First-principles data

NbV$_2$B$_3$ [I4/mmm]
functional: PBEsol
N(E) within ~0.4 eV of E$_F$: 0.266 states/eV per atom

(11-20) CuPt-ordered InGaP$_2$ surface [R3m], 6.0 Å film
functional: r2SCAN
calculated lowest direct band-gap energy E$_{dir}$: 0.959 eV
experimental value: bulk InGaP2 (CuPt-ordered, R3m): band gap 1.8 eV (298 K, approximate, spontaneously ordered sample)

(110) GaAs surface, 16.0 Å film
functional: HSE06@PBE
valence band maximum below the vacuum level: 5.25 eV
experimental value: ionisation energy 5.5 eV (zinc blende, single crystal, (110) face, cleaved in UHV)

(11-20) RuMo surface [R-3m], 9.7 Å film
functional: PBEsol
work function φ: 4.00 eV

BN [F-43m]
functional: PBE
E$_f$: -1.21 eV/atom
experimental value: formation enthalpy -266.8 kJ/mol (cubic (c-BN), 298 K, fluorine combustion calorimetry)

(110) YHg surface [Pm-3m], 13.0 Å film
functional: optB88-vdW
calculated band-gap energy: 0.00 eV

PtNiCuAl$_3$ [R3m], Sn$_{\mathrm{Al}}$ center (next to 3 Al, 3 Cu, 3 Ni and 1 Pt), 1 in 12
functional: PBEsol
substitutional energy: 0.22 eV

C [Fd-3m], (110) surface, 8.8 Å film, hydrogen-capped
functional: PBE
EA: 1.01 eV

In2GaP3 [Cm]
functional: HSE06
calculated band-gap energy: 1.67 eV

MnGa, thin film exposing the (101) face, about 9 Å thick ({111} on the underlying cubic axes), with Sn for the outermost Ga
functional: PBE
average nearest-neighbor distance: 2.615 Å
out-of-plane distance between the outermost atoms: 7.574 Å
distance from a substituted site to the nearest host atom in the film: 2.711 Å

(100) orthorhombic SrRuO$_3$ surface, 8.2 Å film
functional: MACE-MPA-0 (machine-learned potential)
E$_{surf}$: 1.15 J/m^2

WCo$_2$ [Fd-3m]
functional: PBEsol
average volume per atom: 11.6 Å³/atom

Cd3SSeTe [P3m1], Cl-for-S substitution (Cl_{S}) (site 2 of 2), 1 in 6
functional: MACE-MPA-0 (machine-learned potential)
substitutional energy: -0.14 eV

WSSe [P-3m1], nanosheet, 3 layers
functional: r²SCAN+D3(BJ)
remark: doubtful
valence band maximum below the vacuum level: 5.39 eV

(001) rutile CrO$_2$ surface [P4$_2$/mnm], 7.2 Å film
functional: r2SCAN
valence band maximum below the vacuum level: 6.45 eV

(100) SnGeO$_4$ surface [P-42$_1$m], 7.0 Å film
functional: HSE06
EA: 6.05 eV

Mg$_2$Ga$_3$AlO$_8$ [Cm], Mg$_{\mathrm{Ga}}^{0}$ center (4-fold site), 28-atom cell
functional: PBE+D3
remark: doubtful
net spin magnetic moment per cell: 0.000 μB
largest single-site spin moment (m$_{max}$): 0.000 μB

LiS [P6$_3$/mmc]
functional: r2SCAN
calculated band-gap energy: 1.31 eV

(110) fct CoPt surface, 9.4 Å film
functional: PBE
total magnetic moment per atom: 1.15 μB/atom

GaN, Fe$_{\mathrm{Ga}}$ center, 1 in 24
functional: r²SCAN+rVV10
calculated largest energy gap near the Fermi level: 1.938 eV
calculated ε(lowest unoccupied) − ε(highest occupied): 1.938 eV
experimental value: undoped GaN (wurtzite, P63mc): band gap 3.4 eV (optical)

NiAl, thin film exposing the (110) face, about 12 Å thick, with Sn for the outermost Al
functional: PBE
work function φ: 4.15 eV

Al$_2$In$_2$GaP$_5$ [Pm], V$_{\mathrm{In}}^{0}$ center (site 4 of 4), 40-atom cell, from the pure elements
functional: PBE+D3(BJ)
remark: doubtful: it includes the strain energy of another functional's geometry
ΔE$_f$: 4.40 eV

Cd$_5$ZnSe$_3$Te$_3$ [Cm]
functional: PBEsol
conduction-band effective mass: 0.05 mₑ

TiAl3-type VPd$_3$
functional: PBE+rVV10L
N(E) within ~0.2 eV of E$_F$: 0.825 states/eV per atom
average band velocity magnitude at E$_F$: 2.951 10⁵ m/s
spin polarization near the Fermi level: 26.71 %
largest single-site spin moment (m$_{max}$): 0.457 μB